1. monoclinic BiSn₄Ca₂Sb₃ (Pm): DFT-PBEsol volume per atom 27.2 Å³ per atom
2. Ca2Au4GaGe3 (P-4m2), at 2 GPa: PET-OMat-S (machine-learned potential) volume per atom 20.6 Å³ per atom
3. monoclinic AuCoBa₄ (C2/m), in the Ba₄PtAu lattice: DFT-PBEsol bulk modulus B_0 9 GPa
4. delafossite CuGaO2 (R-3m), +2.25% shear strain between [1-100] and [0001]: DFT-r2SCAN (remark: doubtful) reciprocal of the direction-averaged inverse hole effective mass 2.008 m0
5. cubic AlRh₂Ti (Fm3̄m): rVV10 density of states within about 0.2 eV of the Fermi energy 0.885 states/eV per atom, Fermi-surface average of v_F 2.452 10⁵ m/s, elastic constant C11 179.8 GPa, elastic constant C12 197.3 GPa, elastic constant C44 91.05 GPa
6. tetragonal Pt₂LaSbAs (P4/nmm): TASK density of states within about 0.2 eV of the Fermi energy 0.277 states/eV per atom
7. rhombohedral indium(III) oxide, +0.75% shear, axes [0001] and [11̄00]: GLLB-SC calculated energy gap 3.00 eV [expt.: unstrained In2O3 (corundum type, R-3c): band gap = 3.0 eV (approximate)]
8. trigonal Sn₂HfS₄Se₂ (P3̄m1): HSE06+D3(BJ) (remark: doubtful: it includes the strain energy of another functional's geometry) enthalpy of formation -0.95 eV per atom
9. cubic C₄H₁₂Br₄FeP (F4̄3m): DD-RSH-CAM calculated energy gap 5.97 eV
10. monoclinic Ni₅Pd₂Co₅ (C2/m): DFT-r2SCAN volume per atom 11.4 Å³ per atom
11. monoclinic Pb₄Mg₂I₁₁Br (Pm): r²SCAN+rVV10 enthalpy of formation -1.17 eV per atom
12. TiFe3 (Pm-3m): MACE-MPA-0 (machine-learned potential) (remark: without LO-TO splitting) top zone-centre optical mode 278 1/cm
13. tetragonal ReCrO₆ (P4/mmm): DFT-PBEsol calculated energy gap 0.00 eV
14. monoclinic zinc tungstate (P2/c), (010) in-plane biaxial strain of -1%: DFT-PBEsol volume per atom 10.9 Å³ per atom [expt.: unstrained ZnWO4 (P2/c): volume = 11.03 Å³/atom (diffraction)]
15. orthorhombic Bi₈AuAg (C222): DFT-PBEsol (remark: doubtful) density of states within about 0.2 eV of the Fermi energy 0.412 states/eV per atom
16. tetragonal Ni₄EuSb₂ (P4₂/mnm): DFT-PBEsol density of states within about 0.4 eV of the Fermi energy 1.664 states/eV per atom, near-E_F spin polarization 46.67 %, Hill shear modulus 47.94 GPa, Hill-averaged Young's modulus 127.3 GPa, maximum atom-resolved spin moment 6.632 Bohr magnetons, energy per atom referenced to the R3̄m structure 26.00 meV/atom
17. Ca2MgCu4Ga3 (P-4m2): HSE12+SOC calculated energy gap 0.00 eV
18. MgHg4Zn3Se8 (P3m1): PET-MAD-S 1.6 (machine-learned potential) elastic constant C44 15.72 GPa, Poisson's ratio from the Hill-averaged bulk and shear moduli 0.343, polycrystalline longitudinal sound velocity 3.390 km/s, polycrystalline shear wave velocity 1.656 km/s, Debye temperature from elastic constants 185.7 K
19. hcp platinum: CHGNet 0.3.0 (machine-learned potential) volume per atom 15.7 Å³ per atom [expt.: Pt (Fm-3m): volume = 15.09 Å³/atom (diffraction)]
20. tetragonal copper zinc tin sulfide (I4̄), (110) in-plane biaxial strain of +0.8%: PET-OMat-S (machine-learned potential) volume per atom 20.5 Å³ per atom [expt.: unstrained Cu2ZnSnS4 (I-4): volume = 20.02 Å³/atom (293 K, diffraction)]
21. tetragonal Sn₂PtSrGe (I4mm): DFT-PBEsol bulk modulus B_0 76 GPa
22. trigonal In₂Pd₂AgNi (P3m1), (112̄0) in-plane biaxial strain of -1%: DFT-PBEsol density of states within about 0.2 eV of the Fermi energy 0.439 states/eV per atom, E_strained − E_unstrained 2.322 meV/atom, mean in-plane normal stress in the tension-positive convention -2.436 GPa
23. orthorhombic ZnNiPt₃ (Cmcm), ferromagnetic order: DFT-PBEsol volume per atom 13.7 Å³ per atom
24. Sr2HfFeO6 (Fm-3m): DFT-r2SCAN density of states within about 0.2 eV of the Fermi energy 0.394 states/eV per atom, near-E_F spin polarization -100 %, Hill shear modulus 106.3 GPa, elastic constant C44 92.32 GPa, maximum atom-resolved spin moment 1.736 Bohr magnetons, Poisson's ratio from the Hill-averaged bulk and shear moduli 0.168